Calculated properties

Q: What does PBEsol give for Mn4GaGe3 [R3, no. 146] ((10-10) in-plane biaxial strain of +2.4%)?
A: The unit-cell edge length c is 8.413 angstrom, the theoretical density is 8.006 g/cm^3, the mean distance to the closest neighbouring atom is 2.400 angstrom, the min. Ge–1NN distance is 2.357 angstrom, the longest Ge–X distance (X = first-shell neighbor) is 3.003 angstrom and the out-of-plane strain ε_⊥ for the (10-10) orientation is -1.837 %.

Task: estimate the r²SCAN result for Pd2NiSn4 [R-3m, no. 166] (uniaxial strain ε = +1.5% along [1-100]) (remark: doubtful: the k-mesh, or the interpolation on it, may be too coarse).
Answer: unit-cell edge length c 27.58 angstrom, min. Pd–1NN distance 2.594 angstrom and longest Pd–X distance (X = first-shell neighbor) 2.918 angstrom

Task: estimate the r²SCAN result for K2NaYb3S6 [C2/m].
Answer: unit-cell edge length c 7.447 angstrom, theoretical density 4.612 g/cm^3 and lattice angle β of the conventional cell 108.0 degrees

Q: What does r2SCAN+rVV10 give for PoSe2 [R-3m, no. 166] (uniaxial strain ε = +3% along [1-100])?
A: The unit-cell edge length c is 36.87 angstrom, the theoretical density is 6.811 g/cm^3, the mean distance to the closest neighbouring atom is 2.890 angstrom, the min. Se–1NN distance is 2.890 angstrom, the longest Se–X distance (X = first-shell neighbor) is 2.906 angstrom and the strain averaged over the two transverse directions is -0.925 %.

Q: What does r²SCAN give for In4N2AsSb [P-4m2, no. 115] (uniaxial strain ε = +1.5% along [100])?
A: The unit-cell edge length c is 11.57 angstrom, the theoretical density is 6.247 g/cm^3, the mean distance to the closest neighbouring atom is 2.362 angstrom, the min. As–1NN distance is 2.576 angstrom, the longest As–X distance (X = first-shell neighbor) is 2.579 angstrom and the strain averaged over the two transverse directions is -0.606 %.

Task: estimate the HSE06 result for SnGe2SiSe8 [P-4, no. 81] ((100) in-plane biaxial strain of -0.5%).
Answer: unit-cell edge length c 9.622 angstrom, theoretical density 4.404 g/cm^3, mean distance to the closest neighbouring atom 2.340 angstrom, min. Ge–1NN distance 2.355 angstrom, longest Ge–X distance (X = first-shell neighbor) 2.378 angstrom and out-of-plane strain ε_⊥ for the (100) orientation 0.264 %

Experiment gives unstrained VPt3 (I4/mmm) a = 3.839, c = 7.796 Å (diffraction).
Q: What does r²SCAN give for D022 VPt3 [I4/mmm] (+0.75% biaxial strain in the (100) plane)?
A: The unit-cell edge length c is 7.971 angstrom, the theoretical density is 17.77 g/cm^3, the mean distance to the closest neighbouring atom is 2.731 angstrom, the min. Pt–1NN distance is 2.731 angstrom, the longest Pt–X distance (X = first-shell neighbor) is 2.791 angstrom and the out-of-plane strain ε_⊥ for the (100) orientation is -0.825 %.

Q: What does PBEsol give for Ti2CrIr2CuGa2 [P-4m2, no. 115] (uniaxial strain ε = +1.5% along [100])?
A: The unit-cell edge length c is 5.968 angstrom, the theoretical density is 11.14 g/cm^3, the mean distance to the closest neighbouring atom is 2.588 angstrom, the min. Cu–1NN distance is 2.588 angstrom, the longest Cu–X distance (X = first-shell neighbor) is 2.635 angstrom and the strain averaged over the two transverse directions is -0.463 %.

Task: estimate the PBEsol result for V3Mn4Si [R-3m] (-2% uniaxial strain along [1-100]).
Answer: unit-cell edge length c 19.75 angstrom, theoretical density 7.472 g/cm^3, mean distance to the closest neighbouring atom 2.381 angstrom, min. V–1NN distance 2.365 angstrom, longest V–X distance (X = first-shell neighbor) 2.862 angstrom and strain averaged over the two transverse directions 0.599 %

Task: estimate the PBEsol result for FeSnAl [I4mm] (remark: doubtful).
Answer: unit-cell edge length c 8.467 angstrom

Task: estimate the HSE06+D3 result for LaAlCl6 [C2, no. 5] (remark: doubtful: two programs disagree under rev-vdW-DF2).
Answer: unit-cell edge length c 6.404 angstrom

Q: What does r²SCAN give for Ag9Cu [P4/m, no. 83] ((100) in-plane biaxial strain of -1.5%)?
A: The unit-cell edge length c is 3.982 angstrom, the theoretical density is 10.35 g/cm^3, the mean distance to the closest neighbouring atom is 2.805 angstrom, the min. Ag–1NN distance is 2.785 angstrom, the longest Ag–X distance (X = first-shell neighbor) is 2.956 angstrom and the out-of-plane strain ε_⊥ for the (100) orientation is 2.062 %.

Q: What does r²SCAN give for BeHg5S4Te2 [P3m1, no. 156] (remark: doubtful)?
A: The unit-cell edge length c is 21.01 angstrom.

In the lab, unstrained CaMgC2O6 (R-3) shows a density of 2.86 g/cm³. In the lab, unstrained CaMgC2O6 (dolomite, R-3) shows a = 4.804, c = 16.006 Å (single crystal, natural, Ca1.001Mg0.986Fe0.010Mn0.002).
Q: What does r²SCAN give for dolomite CaMgC2O6 [R-3] (+0.8% uniaxial strain along [11-20])?
A: The unit-cell edge length c is 15.89 angstrom, the theoretical density is 2.869 g/cm^3, the mean distance to the closest neighbouring atom is 1.474 angstrom, the min. Ca–1NN distance is 2.382 angstrom, the longest Ca–X distance (X = first-shell neighbor) is 2.384 angstrom and the strain averaged over the two transverse directions is -0.271 %.

When unstrained ZnO (wurtzite, P63mc) is measured, a = 3.25, c = 5.213 Å (298 K). When unstrained ZnO (zincite, P63mc) is measured, the density is 5.67 g/cm³.
Task: estimate the HSE06 result for ZnO ((10-10) in-plane biaxial strain of -2.4%).
Answer: unit-cell edge length c 5.110 angstrom, theoretical density 5.743 g/cm^3, mean distance to the closest neighbouring atom 1.970 angstrom, min. O–1NN distance 1.970 angstrom, longest O–X distance (X = first-shell neighbor) 1.981 angstrom and out-of-plane strain ε_⊥ for the (10-10) orientation 2.621 %

In the lab, unstrained ZrTe2 (P-3m1) shows a density of 6.38 g/cm³.
Q: What does r2SCAN+D3(BJ) give for ZrTe2 [P63mc] (+2.4% uniaxial strain along [11-20])?
A: The unit-cell edge length c is 13.65 angstrom, the theoretical density is 6.011 g/cm^3, the mean distance to the closest neighbouring atom is 2.897 angstrom and the strain averaged over the two transverse directions is -0.547 %.